DFT results

FeTa2O6 (P42/mnm), no spin by HSE06 -> calculated VBM–CBM gap 2.15 eV
W4Se5Te3 (P3m1, trigonal), (0001) in-plane biaxial strain of -3.6% by LDA -> calculated VBM–CBM gap 0.60 eV
MnFe2Pd3Ni6 (Pm, monoclinic), -0.75% strain applied along the [001] axis by PBEsol -> calculated VBM–CBM gap 0.00 eV
TaVN2 (Imm2, orthorhombic), -4.5% strain along [010], no Poisson relaxation by PBEsol -> calculated VBM–CBM gap 0.00 eV
lithium strontium orthosilicate (Li2SrSiO4) (P3121, trigonal) by LDA -> calculated VBM–CBM gap 4.69 eV
Al2PAs (P-4m2, tetragonal) by rSCAN -> calculated VBM–CBM gap 1.59 eV
InAl3N4 (Pm), on the lattice of InGa3N4 by PBEsol0 -> calculated VBM–CBM gap 3.47 eV
calcium cyanamide (CaCN2) (R-3m, rhombohedral), +2.4% strain applied along the [11-20] axis by GW (G0W0@PBE) -> calculated VBM–CBM gap 5.30 eV
Ta2O5 (Pmmn), -1.5% uniaxial strain along [001], other dimensions held by PBE0@PBE -> calculated VBM–CBM gap 4.65 eV; vs experiment: unstrained Ta2O5 (Amm2): band gap 4.0 eV (powder, diffuse reflectance)
Sc2Si3N4O3 (P-421m) by AM05 -> calculated VBM–CBM gap 2.34 eV
HfSnO4 (Cmmm, orthorhombic), under biaxial strain of +1.6% in the (100) plane, other dimensions fixed by AM05 -> calculated VBM–CBM gap 1.70 eV
W2IrCu (Pmm2, orthorhombic), same cell size and shape as W2IrPt by PBE -> calculated VBM–CBM gap 0.00 eV